Simulation summary

RbKBrI (P4/mmm), (110) surface, 10.4 Å film by r2SCAN → IP 5.99 eV
SrNi4O8 (strontium nickel oxide) (R-3m), nickel-site magnesium (MgNi) (site 1 of 2), 25% Mg by r2SCAN → mean density of states in a window of roughly ±0.4 eV centred on EF 0.009 states/eV per atom, net magnetic moment of the simulation cell (spin only) 0.000 Bohr magnetons, maximum local spin moment 0.000 Bohr magnetons
MgYPdAg intermetallic (F-43m), (110)-oriented surface, 12.0 Å film by r2SCAN → mean density of states in a window of roughly ±0.2 eV centred on EF 0.624 states/eV per atom
Sn3Ge3Si4 (Cm), neutral Ge vacancy (next to 1 Ge and 3 Si), 30-atom cell by HSE06 → calculated HOMO-LUMO gap 0.000 eV
C2OTi4 (C2/m), (001)-oriented surface, 4.6 Å film by PBEsol → vacuum work function 4.63 eV
Zr5In intermetallic (Cmmm), (010)-oriented surface, 20.4 Å film by HSE06 (remark: doubtful: it includes the strain energy of another functional's geometry) → surface energy γ 1.83 J m⁻²
HfPtGa6 intermetallic (R-3m) by r²SCAN+SOC → mean density of states in a window of roughly ±0.4 eV centred on EF 0.275 states/eV per atom
YInO3 (yttrium indium oxide) (Pnma), (001)-oriented surface, 10.9 Å film by r²SCAN+D3(BJ) → calculated band-gap energy 2.50 eV; vs measured: bulk YInO3 (P63cm): band gap 3.8 eV (powder, diffuse reflectance edge)
In2SnTe (indium tin telluride) (I-42d), neutral indium on the tin site (InSn), 32-atom cell by HSEsol (remark: doubtful) → net magnetic moment of the simulation cell (spin only) 3 Bohr magnetons
Cu5Sb (C2/m), As substituting for Sb, 1 in 6 by PBEsol → substitution energy E_sub -0.17 eV
Pb3Cd2S5 (lead cadmium sulfide) (C2/m), lead-site indium (InPb) (site 1 of 2), 1 in 9 by PBEsol → substitution energy E_sub 0.38 eV
YbGa2Al2 intermetallic (I4/mmm), neutral nitrogen interstitial (N_{i}), 25-atom cell by r2SCAN → maximum host-atom displacement 0.266 Å
ScOCl (scandium oxychloride), chlorine-site bromine (BrCl) in a sheet, 1 in 8 by r2SCAN → IP 8.25 eV
TiSi7C8 (P3m1) by r2SCAN → length of lattice vector a 3.100 Å, c lattice constant 20.49 Å
GaSeF (Pnnm) by r²SCAN+D3(BJ) → calculated minimum direct energy gap 3.028 eV
Ti5Si (Cmmm), Mn substituting for Ti (site 1 of 3), 1 in 30 by LDA → mean density of states in a window of roughly ±0.4 eV centred on EF 1.343 states/eV per atom
TaMnNi3Rh3 (Amm2) by AM05 (remark: doubtful: it includes the strain energy of another functional's geometry) → mixing enthalpy with respect to P4/mmm TaMnRh6 and P4/mmm TaMnNi6 11.64 meV per atom
Nb4InC2P (P-6m2), Cl substituting for P, 1 in 4 by PBEsol → substitution energy E_sub 1.40 eV
Cd5ZnO6 (cadmium zinc oxide) (C2/m) by r²SCAN+D3(BJ)-ATM → E_f -1.30 eV/atom
Co2Pt4Ni3 intermetallic (C2/m) by BEEF-vdW → net spin moment 0.80 Bohr magnetons per atom
Ca3AuIn3Ge2 (P-62m), (10-10) surface, 12.7 Å film by vdW-DF2 → calculated band-gap energy 0.00 eV
MnPt2O6 (manganese platinum oxide) (P-31m) by rev-vdW-DF2 → net spin moment 0.33 Bohr magnetons per atom
CdGe2O6Sn (C2/c), (001)-oriented surface, 5.3 Å film by r2SCAN → IP 6.45 eV
AgCu intermetallic (P4mm), silver-site lithium (LiAg) (site 2 of 5), 1 in 20 by r2SCAN → length of lattice vector a 2.849 Å, c lattice constant 17.62 Å, mean distance between the dopant and its 13 nearest neighbours 2.825 Å, relative change in mean atomic volume -0.536 %
Ca2PdAl3 (P63/mmc), (10-10) surface, 4.8 Å film by r2SCAN → mean distance to the closest neighbouring atom 2.847 Å, slab thickness between the outermost nuclei 3.655 Å, shortest interatomic distance 2.649 Å
NiAgCu2 (I4/mmm), (100) surface, 9.3 Å film by LDA → mean density of states in a window of roughly ±0.2 eV centred on EF 0.557 states/eV per atom
infinite-layer CuO2Sr (P4/mmm), copper-site silicon (SiCu), 1 in 8 by HSE06 (remark: doubtful: the cell isn't fully relaxed) → substitution energy E_sub -6.59 eV
Ge3N4O3Y2, (100) slab, about 8 Å thick (on the ordered crystal's own axes), with P for the outermost N by HSE03 → electron affinity (EA) 5.10 eV
PdNi7 intermetallic (R-3m) by PBEsol+DMFT → long-time d-shell moment in the paramagnet (maximum over sites) 0.417 Bohr magnetons, largest unscreened (instantaneous) d-shell local moment 1.044 Bohr magnetons
Al4AsCu2PSe4 (C222) by vdW-DF-C09 → electron band mass 0.19 m_0
AsO6PbV (P312), (11-20)-oriented surface, 7.5 Å film by r2SCAN → electron affinity (EA) 5.14 eV
F2O6P2Zr (P-3m1) by r²SCAN+D3(BJ) → calculated minimum direct energy gap 4.810 eV